Calculated properties

crystal & space group & system & method & remark & result & lab value \\
\hline
Na1 P1 Zn1 & No. 194 & - & QSGW & - & theoretical bandgap 2.5 eV & - \\
KAuS2 & P4/mbm & - & r²SCAN & - & density 5.022 g/cc; average nearest-neighbour interatomic distance 2.615 Å; cell parameter a 7.514 Å; length of lattice vector c 3.516 Å; average of the 2 shortest interatomic distances from the S site 2.366 Å & - \\
F6 Ni1 Sn1 & No. 148 & -1% uniaxial strain along [0001] & r²SCAN & - & average volume per atom 13 A^3/atom & unstrained F6 Ni1 Sn1 (R-3): volume 13.18 Å³/atom (diffraction) \\
C1 Hf2 N1 Ta2 & No. 65 & - & PET-OMAD-S (machine-learned potential) & - & average volume per atom 15 A^3/atom & - \\
In2Al2N3P & P3m1 & - & r²SCAN & - & lowest optical-branch frequency at the BZ center (negative for an imaginary mode) 37.50 1/cm & - \\
O5 Se1 Y2 & No. 39 & - & SevenNet-l3i5+D3(BJ) (machine-learned potential) & - & lowest optical-branch frequency at the BZ center (negative for an imaginary mode) -91.93 1/cm & - \\
TeSe2 & R-3m & - & HSE06+D3(BJ) & - & theoretical minimum direct band gap 0.412 eV & - \\
wurtzite InAs & - & +1.6% uniaxial strain along [0001] & r²SCAN & without LO-TO splitting & highest Γ-point phonon frequency 210 1/cm & InAs (P63mc): highest zone-centre phonon 217.2 cm⁻¹ (nanostructure, 78 K, Raman scattering) \\